Zn<sub>2</sub>AuCu (space group P4/mmm, #123) was studied in MACE-MPA-0 (machine-learned potential), where its cell volume per atom equals 15 Å³/atom. Measurements on Zn2AuCu (Fm-3m) find a volume of 14.26 Å³/atom (diffraction).